Crystal	Space group	Case	Theory	Remark	Result	measured
BC2N	Pmm2	(100) in-plane biaxial strain of -0.75%	DFT (PBE)	-	volume 5.9 Å³/atom	-
yttrium ruthenium silicide (YRu3Si2)	P6/mmm	-	DFT-LDA	-	calculated band gap 0.00 eV	-
InBTeF4	F-43m	-	PET-MAD-S 1.6 (machine-learned potential)	-	elastic constant C11 50.05 GPa; elastic constant C12 40.76 GPa; elastic constant C44 -10.22 GPa	-
ScTlSeTe	R3m	-	MACE-MPA-0 (machine-learned potential)	-	formation energy -1.10 eV/atom	-
magnesium zinc selenide (MgZnSe2)	P6_3mc	P3m1 ordered phase, 50% dissimilar pairs	DFT (PBEsol)	-	energy relative to the P3m1 order with 25% unlike pairs 1.322 meV/atom	-
Pb2SSe	P3m1	-	DFT (PBEsol)	-	calculated band gap 1.06 eV	PbS0.5Se0.5 (alloy, Fm-3m): band gap 0.33 eV (300 K)
intermetallic Fe3Pd	P-6m2	-	DFT (PBEsol)	doubtful	formation energy 0.16 eV/atom	-
CrFeIr4Ge2	R-3m	-	r2SCAN meta-GGA	-	net magnetic moment 1.00 μB/atom	-
CuPt-ordered InAlP2	R3m	-1.5% biaxial strain in the (0001) plane	DFT (PBE)	-	volume 23.0 Å³/atom	-
indium aluminum arsenide (In4AlAs5)	R3m	-	rev-vdW-DF2	-	formation energy -0.23 eV/atom	-
2H-AgInO2	P6_3/mmc	-	HSEsol	-	calculated band gap 1.59 eV	AgInO2 (3-layer polytype, R-3m): band gap 2.05 eV (powder, diffuse reflectance)
inverse Heusler Ti2CoSi	-	+2% (001) biaxial strain, out-of-plane dimension fixed	DFT-LDA	-	net magnetic moment 0.74 μB/atom	-
YInN2	P-3m1	at 8 GPa	DFT (PBE)	-	calculated band gap 0.77 eV	-
niobium chromium molybdenum nitride (NbCrMo4N6)	P3m1	-	DFT-LDA	-	net magnetic moment 0.00 μB/atom	-
AuAsO2	R-3m	-	DFT (PBE)	-	mean electron effective mass 0.41 m_e	-
Heusler Co2MnGa	Fm-3m	-	PET-OMat-S (machine-learned potential)	-	bulk modulus 196 GPa	-
SnSi5C6	C2	at 5 GPa	GLLB-SC	-	hole mass (harmonic mean over directions) 0.658 m_e	-
sodium lithium fluoride (Na4LiF5)	R-3m	under uniaxial strain of -0.5% in the [0001] direction	PBE+D3	-	calculated band gap 6.49 eV	-
TaMo3N4	R-3m	at 12 GPa	DFT (PBE)	-	density of states within about 0.2 eV of the Fermi level 0.638 states/eV per atom	-
alpha-Sn	Fd-3m	-	PET-OMAD-S (machine-learned potential)	-	shear modulus (Hill average) 18.46 GPa; Young's modulus (Hill average) 48.26 GPa; elastic constant C11 57.73 GPa; elastic constant C12 33.78 GPa; elastic constant C44 24.67 GPa; Poisson's ratio (Hill average) 0.307	C11 69.1 GPa (α (diamond cubic)), C12 29.3 GPa (gray tin, 300 K), C44 36.2 GPa (semiconducting form); Sn (beta (white tin), I41/amd): Poisson's ratio 0.33; Sn (tetragonal, I41/amd): shear modulus 18 GPa (298 K); Sn (β (tetragonal), I41/amd): Young's modulus 44 GPa
alpha-quartz SiO2	-	-	DFT (PBE)	-	formation energy -2.79 eV/atom	formation enthalpy -910.94 kJ/mol (alpha quartz)
tantalum niobium oxide (TaNb3O8)	C2/m	-	MACE-MPA-0 (machine-learned potential)	-	shear modulus (Hill average) 71.81 GPa; Young's modulus (Hill average) 195.1 GPa	-
Cd2Hg2S3Se	P3m1	-	r2SCAN meta-GGA	-	hole mass (harmonic mean over directions) 0.149 m_e	-
4H-SiC	P6_3mc	initialized in form 1 of P63mc	GFN1-xTB (tight binding)	-	energy relative to the R3m structure 9.05 meV/atom	-
PtSi	P213	-	SCAN	-	density of states within about 0.2 eV of the Fermi level 0.151 states/eV per atom	-
M'-type YTaO4	-	under uniaxial strain of +1.6% in the [100] direction	HSE06@PBE	-	calculated smallest direct gap 6.266 eV	unstrained YTaO4 (C2/c): band gap 5.0 eV (transmittance)
Ga5BP6	P3m1	-	PET-OMat-S (machine-learned potential)	-	lowest optical phonon at the zone centre (negative if imaginary) 52.51 cm⁻¹	-
gallium aluminum nitride (GaAlN2)	C2/m	-	DFT (PBEsol)	without LO-TO splitting	highest zone-center phonon frequency 720 cm-1	-
HgSiSb2	R3m	-	PET-OMAD-S (machine-learned potential)	-	formation energy 0.23 eV/atom	-
WTiO4	Cmmm	+1% biaxial strain in the (010) plane	r2SCAN meta-GGA	-	lattice constant a 6.687 Å; lattice constant b 6.824 Å; lattice constant c 2.883 Å; density 7.465 g/cm³; mean distance to the nearest neighbour 1.982 Å; shortest distance from O to its first shell of neighbours 1.970 Å	-
aluminum vanadium germanide (AlVGe2)	R3m	at a pressure of 20 GPa	TPSS	-	density of states within about 0.2 eV of the Fermi level 1.285 states/eV per atom; mean Fermi velocity 3.041 10⁵ m/s	-
PMnO3	P4mm	at a pressure of 5 GPa	DFT (PBEsol)	-	density of states within about 0.2 eV of the Fermi level 0.451 states/eV per atom; spin polarisation near the Fermi level -13.60 %; largest spin moment on one atom 2.438 μB	-